Crystal & Symmetry & Method & Result & lab value \\
\hline
triclinic Cl$_{14}$NaPa & P1 & r2SCAN+rVV10 & mean Bader basin volume (Na) 9.8 Å³; mean Bader basin volume (Pa) 17.6 Å³; mean Bader basin volume (Cl) 30.4 Å³ & - \\
CoSn-type PbRh & - & r2SCAN & formation energy -0.15 eV/atom & formation enthalpy -33 kJ/mol (high-temperature direct synthesis calorimetry) \\
LiAgSc2Se4 & P2/m & r2SCAN shifted to the HSE06 gap & computed onset above band gap 0.71 eV; onset of direct absorption at 10 per μm 2.80 eV; direct absorption at 589 nm 0.00 per μm; efficiency of an ideal solar cell 0.5 μm thick by direct absorption 8.8 % & - \\
MgZrCu3 & Cmcm & r2SCAN & formation energy -0.09 eV/atom & - \\